We ran r²SCAN, for its lowest face on C4 Hf1 Ta3 (space group Cmmm, #65) and found that its surface energy is 1.73 J m⁻² and its Φ is 3.45 eV.

Measurements on Mn2B (tetragonal, I4/mcm) find a formation enthalpy of -91.6 kJ/mol, or -0.316 eV/atom (298 K). When orthorhombic Mn2B is calculated with r2SCAN, the formation energy per atom is -0.28 eV atom⁻¹.

We ran r²SCAN+rVV10 on Cu2 Ge2 Li5 (space group P-3m1, #164) and found that its formation energy per atom is -0.31 eV atom⁻¹.

When Cu2 Rb2 Sn1 Te4 (space group Ibam, #72) is calculated with r²SCAN+rVV10, the formation energy per atom is -0.56 eV atom⁻¹.

When Cr7 Mn1 Nd8 O24 (space group P-1, #2) is calculated with r²SCAN+U, the shear modulus of elasticity is 80 GPa and the modulus of elasticity is 211 GPa.

We ran r2SCAN on La3 Ru2 Sn3 (space group C2/m, #12) and found that its ρ is 7.75 g/cm3, its signed distance to the hull of all other phases (positive above) is 21 meV/atom, its cohesion energy is 4.93 eV atom⁻¹ and its density of states at the Fermi energy is 0.59 per eV per atom.

We ran r2SCAN on Gd2SiO5 (space group P21/c) (remark: the magnetic order is undecided) and found that its maximum atomic magnetic moment μ_max is 6.87 μ_B, its μ_0M_s is 0.00 T and its ferromagnetic stabilization energy relative to the lowest competing magnetic order is -2 meV per magnetic atom.

We ran r2SCAN on Se4 Ti3(21-31) (space group P63/m, #176) and found that its surface energy is 0.66 J m⁻².

In experiments on NiTe2 (P-3m1), the band gap is 0 eV (a metal, no gap). When 1T-NiTe2 (space group P-3m1, #164) is calculated with HSE06, the calculated band-gap energy is 0.00 eV.

We ran r2SCAN on Be4 Ir1 Ti1 (space group F-43m, #216) and found that its K0 is 192 GPa.

We ran HSE06 on wolframite-type ScTaO4 and found that its V/N is 11.6 A^3/atom.

When Al7 O48 Tc1 Y24(11-1) (space group P1, #1) is calculated with r2SCAN, the surface energy is 1.12 J m⁻².

We ran r2SCAN on the (20-1) surface of Ta3Te4S2 (space group C2/m) and found that its work function is 4.97 eV.

When Na3OBr (space group Pm-3m) is calculated with r2SCAN, the total magnetic moment per atom is 0.00 μ_B/atom.

When S1 Si1 Y2 (space group I41/amd, #141) is calculated with HSE06, the bulk modulus calculated with the HSE06 hybrid functional is 78 GPa, the HSE06 shear modulus G is 55 GPa and the HSE06 Young's modulus is 134 GPa.

When an interstitial Na atom (Na_{i}) in Ba1 O9 Ti4 (space group Pmmn, #59) is calculated with r²SCAN, against HSE06's band edges, the donor ionization energy is 0.33 eV and the ionization energy of the deepest defect level, measured from the nearer band edge is 0.33 eV.

We ran r2SCAN on Ga1 Ge24 Sc4 V23(001) (space group C2, #5) and found that its surface energy is 1.74 J m⁻².

We ran r2SCAN on Cu2 Te3 Zr1 (space group C2/m, #12) and found that its formation energy per atom is -0.61 eV atom⁻¹.

We ran vdW-DF3-opt2 on Bi2 Ge1 S4 (space group R-3m, #166) and found that its total magnetic moment per atom is 0.00 μ_B/atom.

We ran r2SCAN on O5 Si1 W1 (space group P4/n, #85) and found that its ε_static (point-charge screening) is 9.5.

We ran r2SCAN on a neutral Sc vacancy in YScO3 (space group Pnma) and found that its total magnetic moment change ΔM upon vacancy formation is 1 μ_B.

We ran PBEsol on Ru1 Sc2 (space group Fd-3m, #227) and found that its shear modulus of elasticity is 45 GPa and its modulus of elasticity is 119 GPa.

We ran RPBE on the (100) surface of A15 Zr3Sn (space group Pm-3n) (remark: on (100), next to Zr) and found that its DFT-RPBE CO2 dissociation barrier relative to the adsorbed molecule is 0.57 eV, its final-state energy EFS for CO2 dissociation (adjacent fragments, RPBE) is -3.47 eV and its transition-state energy ETS for dissociative adsorption of CO2 with the RPBE functional is -1.66 eV.

When Al1 Ir1 Sc1 (space group Pnma, #62) (face: (1 0 1)) is calculated with a learned potential, on slabs that it relaxed and DFT didn't, the weighted surface energy ⟨γ⟩ from the Wulff construction (slabs optimised with an ML potential, not with DFT) is 1.97 J m⁻², the relative area of the predominant {hkl} family on the equilibrium crystal shape (ECS), from MLIP-optimized slabs without DFT reoptimization is 26 %, the flatness of the equilibrium crystal shape from slabs relaxed with a machine-learning potential rather than DFT is 1.06, the elongation of the Wulff polyhedron based on surface slabs relaxed by a machine-learned force field instead of DFT is 1.02, the Wulff particle sphericity Ψ (surface slabs relaxed by a machine-learning force field, not DFT) is 0.97 and the relative area of the {101} form in the equilibrium morphology (slabs optimised with a machine-learning force field, not by DFT) is 11 %.

When Nb3 Ni1 (space group Pm-3n, #223) is calculated with r2SCAN, the ρ is 8.60 g/cm3, the signed distance to the hull of all other phases (positive above) is 59 meV/atom, the cohesion energy is 6.05 eV atom⁻¹ and the density of states at the Fermi energy is 0.95 per eV per atom.

When Ir6 O36 Sc17 W1 (space group P1, #1) is calculated with r2SCAN, the V/N is 11.7 A^3/atom.

When C2 Ta2 Zr1(0001) (space group R-3m, #166) is calculated with r²SCAN+rVV10, the surface energy is 3.31 J m⁻².

When ZnIn2PbP4 (space group I-42m) is calculated with r2SCAN, the V/N is 24.8 A^3/atom.

We ran r2SCAN on Ag1 Rh5 Zn6(100) (space group Immm, #71) and found that its surface energy is 1.75 J m⁻².

When the (001) surface of Rb3Nb(O2)4 (space group I-42m) is calculated with r2SCAN (remark: may be polar), the surface energy is 0.51 J m⁻².

When Ba1 Bi2 Mg2 (space group P-3m1, #164) is calculated with r²SCANh, the total magnetic moment per atom is 0.00 μ_B/atom.

When Na2SnTeO6 (space group P21/c) is calculated with DD-RSH-CAM, the calculated electronic band gap from the dielectric-dependent range-separated hybrid DD-RSH-CAM is 4.52 eV.